Calculated properties

| Formula | Symmetry | System | measured | Functional | Remark | Result |
|---|---|---|---|---|---|---|
| gas-phase reaction AsEtCl2 → AsCl2 + Et | - | - | - | ωB97M-V//PBE0-D3(BJ) | - | bond dissociation energy at 298 K (as an enthalpy) 253.2 kJ mol⁻¹; ΔG_rxn at 298 K and 1 bar 196 kJ mol⁻¹; ΔG_rxn at 500 K and 1 bar 157 kJ mol⁻¹; ΔG_rxn at 700 K and 1 bar 119 kJ mol⁻¹ |
| Cl_O in the Ru(0001)/a-HfO2/Ru(0001) stack | - | d = 1.9 Å from the electrode's outermost plane, interface 1, 3 Hf + 1 Ru coordination, 10.5×10¹³ cm^-2 | - | GGA-PBEsol | one site in one model; includes another atom's leaving its site; includes a wider rearrangement of the stack; not checked against measurements | E_form (E_F = electrode Fermi level, μ referenced to molecular Cl2 and O2) 2.34 eV |
| CH3CH2CH2CH3 on the Si-terminated (021) facet of TiSi2 in the C49 structure (axis convention a < c < b) | - | - | - | detailed balance with unit sticking on optB88-vdW//rev-vdW-DF2 | the same calculation in rev-vdW-DF2 missed its lab check on binding energies | log10(k_des/s⁻¹) at 200 °C 11.1; log10(k_des/s⁻¹) at 300 °C 11.8; log10(k_des/s⁻¹) at 400 °C 12.2 |
| 5-layer stack of BN in Ab Bc Ca Ab Ca stacking | - | stacking listed bottom to top, anions in uppercase | - | rev-vdW-DF2 with spin-orbit coupling | not checked against measurements | CB edge position (M point) vs. top vacuum level -1.772 eV; layer-projected weight of the conduction band minimum (CBM) on layer 1 from the bottom 2 %; layer-projected weight of the conduction band minimum (CBM) on layer 2 from the bottom 13 %; layer-projected weight of the conduction band minimum (CBM) on layer 3 from the bottom 29 %; layer-projected weight of the conduction band minimum (CBM) on layer 4 from the bottom 48 %; layer-projected weight of the conduction band minimum (CBM) on layer 5 from the bottom 7 % |
| t-phase HfO2 (space group P42/nmc) | - | pinned to the (101) surface mesh of the polar phase at +3% biaxial strain, own lowest-energy film orientation | - | r²SCAN | the same calculation in r2SCAN+rVV10 missed its lab check; the tetragonal cell is distorted, and is tetragonal only on average | average clamped static dielectric constant 25.4; zero-frequency out-of-plane permittivity, strain-clamped, with the fourfold axis roughly 45° from the film normal 23.4; smallest principal component of the clamped static dielectric tensor 18.7; ε_2^S (static, ε_1^S ≤ ε_2^S ≤ ε_3^S, principal values) 27.5; maximum principal static dielectric constant, strain-clamped 29.9 |
| gaseous W(O)Me⁺ | - | triplet, cation of: methyloxotungsten | - | ωB97X-D3(BJ) | - | Hirshfeld partial charge on tungsten 1.07 e; Hirshfeld partial charge on oxygen -0.16 e; methyl ligand charge (Hirshfeld) 0.09 e; Hirshfeld N_α − N_β for the W atom 2.00; Hirshfeld N_α − N_β for the O atom -0.06; Hirshfeld spin on the Me ligand 0.06 |
| dissociative electron attachment to gas-phase ZrCl2 yielding Cl⁻ and ZrCl | - | - | - | ωB97M-V//ωB97X-D3(BJ) | not checked against measurements; a ground state's spin is unsure | reaction threshold energy from thermochemistry at 0 K 1.77 eV |
| amorphous In-Zn oxide (In:Zn = 1:2) | - | Zn atom (bonded to 5 O; 3.36 Å from the defect) at an O vacancy (charge +2; the missing O was bonded to 3 In and 2 Zn; nearest metals Zn at 2.2 Å, In at 2.4 Å, In at 2.4 Å, Zn at 2.4 Å and In at 2.6 Å) | - | LAK on r²SCAN geometries | such values missed their lab check; a learned potential made the glass | electric quadrupole interaction constant C_Q(⁶⁷Zn) 17.5 MHz |
| tantalum disilicide (TaSi2) | No. 180 | vacant Ta site (Vac_Ta) | - | RPBE | the same calculation in r2SCAN missed its lab check on diffusion in compounds; a lower path may exist | activation energy for migration within the ab plane 4.98 eV; Q⊥c (formation plus migration), stoichiometric crystal at 300 °C 6.75 eV; migration barrier along c 4.98 eV; c-axis diffusion activation energy Q, E_f + E_m, stoichiometric composition at 300 °C 6.75 eV |
| Ir(C2H4)* dissociation into Ir* and C2H4* on Zn-precovered Ir(111) (9.7 Zn/nm²) | - | periodic surface cell of 1.03 square nanometres | - | RPBE//rev-vdW-DF2 | the surface itself rearranges; the clean surface was searched harder than the layer; only an estimate, as no saddle converged | change in apparent activation energy relative to the clean surface, both measured from the gas phase -0.47 eV |
| singly charged C5H8NO2 anion in the aqueous phase | - | singlet; ligand, in any protonation state: L-prolinate | - | B3LYP-D4/C-PCM with no outer waters | - | N-H bond distance (most positive H) 1.019 angstrom; ZPE 343.4 kJ mol⁻¹ |
| α-gallium sesquioxide | No. 167 | Si substituting for Ga (Si_Ga) | - | HSE | - | shortest Si–O bond length, q = +1 1.77 angstrom; Si displacement from the ideal lattice site, charge state +1 0.12 angstrom |
| amorphous Si3N4 surface with 4.3 NH2 nm⁻² and 4.3 NH nm⁻² | - | reaction N-H* + Ti(NMe2)4 → N-Ti(NMe2)3* + HNMe2 (Ti(NMe2)4 = tetrakis(dimethylamido)titanium) at a full inhibitor layer of acetic acid (bound by AcOH + NH2* → C2H3O2* + NH3; 4.3 per nm²), less one molecule per cell,, 1.16 nm² supercell, gas pressure 10 Pa | - | transition-state theory on ωB97M-V//r²SCAN+rVV10 | not checked against measurements; from a constrained structure, not a true saddle; its edge-sharing tetrahedra may be unusually reactive; one patch of a glass that a learned potential made; the slab has a lower form; with estimated vibrations | activation energy of the reaction from the adsorbed state, from the local Arrhenius slope at 250 °C 0.94 eV; base-10 logarithm of the unimolecular rate constant from the adsorbed state in s⁻¹ at 250 °C 1.8; decadic logarithm of the reverse reaction rate constant, k in s⁻¹, at 250 °C 8.5; log10 of the reaction probability at 250 °C -8.5 |
| amorphous gallium-zinc oxide (5:1 Ga:Zn) | - | O atom (neighbours Ga at 1.81 Å (which has 4 O), Ga at 1.84 Å (4 O), Zn at 2.12 Å (5 O); 2.68 Å from the defect) at an O vacancy holding one H (charge +1; as H on metal; the missing O was bonded to 3 Ga; nearest metals Ga at 2.0 Å, Ga at 2.4 Å, Ga at 2.5 Å, Ga at 3.1 Å and Zn at 3.5 Å) | - | r²SCAN | such values missed their lab check; a learned potential made the glass | ¹⁷O quadrupolar coupling constant C_Q 5.18 MHz; asymmetry parameter of the nuclear quadrupole interaction 0.64 |
| amorphous multicomponent oxide with In, Ga and Zn cations in a mole ratio of 1:1:4 | - | O atom (of a hydroxyl; neighbours Zn at 2.04 Å (which has 5 O), Zn at 2.05 Å (4 O), In at 2.14 Å (5 O); H at 0.991 Å; 0.99 Å from the defect) at interstitial H (charge +1; as a hydroxyl; nearest metals In at 2.5 Å, Zn at 2.5 Å, Zn at 2.5 Å, Zn at 2.7 Å and In at 2.8 Å) | - | LAK ΔSCF on r²SCAN geometries | a learned potential made the glass; includes a lasting rearrangement of the glass; without the cell's charged background, about 0.2 eV higher per unit of positive charge | O 1s core-level binding energy shift relative to the O average in the defect-free film 1.40 eV |
| H-covered Si(110) surface, apart from the reacting sites | - | reaction GeCl4(g) → GeCl3* + Cl* (dissociative adsorption) at two bonded surface atoms (bare Si and bare Si), 1.25 nm² simulation cell | - | transition-state theory on RPBE//r²SCAN+rVV10 | r2SCAN+rVV10 missed its lab check on barriers | log10 of the gas-surface reaction rate in s⁻¹ per free site at a reactant gas pressure of 1 Torr and 400 °C -2.7; log10 of the gas-surface reaction rate in s⁻¹ per free site at a reactant gas pressure of 1 Torr and 600 °C -1.6; log10 of the gas-surface reaction rate in s⁻¹ per free site at a reactant gas pressure of 1 Torr and 800 °C -0.9; log10 of the gas-surface reaction rate in s⁻¹ per free site at a reactant gas pressure of 1 Torr and 1000 °C -0.4 |
| clean MgO(100) surface | - | C atom (in C2H3O2; bonded to 2 O and C) of reacted acetic acid (split into C2H3O2 (on Mg) and H (on O)), surface coverage 0.71 nm⁻² | - | r²SCAN+rVV10 | other products may be lower | shortest C–O bond 1.26 angstrom; maximum C–O bond length 1.27 angstrom; d(C–C) 1.51 angstrom; vertical distance above the highest heavy atom of the adsorbate-free surface 2.7 angstrom |
| O_i defect in amorphous In-Ga oxide, cation ratio In:Ga = 3:1 | - | at a site where it relaxes in charge state 0 to a peroxide ion, with O–In bonds of 2.23 and 2.24 Å on one O and 2.07 and 2.17 Å on the other | - | HSE06 (relaxed in HSE06) | a learned potential made the glass; not checked against measurements, and a related check on crystals missed; one site in one model | trap depth E_c − E_t (0/-1) 0.10 eV; trap depth E_c − E_t (-1/-2) 1.29 eV; trap level E_t − E_v (0/-2) 1.69 eV; trap level E_t − E_v (0/-1) 2.29 eV; trap level E_t − E_v (-1/-2) 1.09 eV |
| amorphous multicomponent oxide with In, Ga and Zn cations in a mole ratio of 2:1:3 | - | Ga atom (bonded to 4 O; 3.66 Å from the defect) at an O vacancy holding two H (charge +2; as one H on metal and a hydroxyl; the missing O was bonded to 1 In and 3 Zn; nearest metals Zn at 1.7 Å, Zn at 2.2 Å, Zn at 2.2 Å, In at 2.5 Å and Zn at 3.0 Å) | - | LAK on r²SCAN geometries | such values missed their lab check; a learned potential made the glass; the sign means little, as η is near 1 | gallium-71 quadrupolar coupling C_Q -7.9 MHz |
| CH3N(C)CH2CNC* dissociation into CH3N(C)CH2C* and CN* on Ni(111) | - | - | - | optB88-vdW//rev-vdW-DF2 | the same calculation in rev-vdW-DF2 missed its lab check | activation energy (E_a) relative to the adsorbed reactant state 0.45 eV |
| a 5-atom Au cluster on graphene | - | lowest form found, unreacted with the surface | - | r²SCAN+rVV10 | this method missed its lab check; a larger cell may hold a lower, longer shape | energy gain per atom on clustering of isolated adatoms (positive if clustering is favorable) 1.59 eV; energy required to detach a single atom from the cluster onto the bare surface as an isolated adatom 1.83 eV; energy per metal atom referenced to the bulk phase of the metal 1.73 eV; cluster binding energy per atom with respect to atoms in vacuum (> 0 if bound) 2.09 eV; energy required to break up into separate 3- and 2-atom clusters on the surface 1.86 eV |
| alpha-quartz silicon(IV) oxide | No. 154 | interstitial H atom complexed with As substituting for Si (H_i–As_Si), charge +1, spin 1/2, about C1 symmetry, nucleus: O with 1 H at 0.99 Å, 1 Si at 1.68 Å and 1 As at 2.20 Å, 2.2 Å from the atom with the most spin | - | HSE | this charge is never the stable one | p-orbital spin population in the atom's PAW sphere 0.151 electrons |
| tungsten silicide (WSi2) | No. 139 | random distribution of Si on the W sublattice, 10% of W sites, equivalent to 3.2 per 100 total lattice sites | - | LDA on PBEsol geometries | - | electronic density of states at the Fermi energy, N(E_F) 0.22 states/(eV atom) |
| cobalt disilicide (CoSi2) | No. 225 | (111) surface, outer planes as cut: Co/Si/Si/Co at depths of 0.0/0.8/2.3/3.1 Å | CoSi2 (Fm-3m): work function = 4.77 eV (photoemission in ultrahigh vacuum) | r²SCAN+rVV10//rev-vdW-DF2 | not checked against measurements | electron work function 4.23 eV |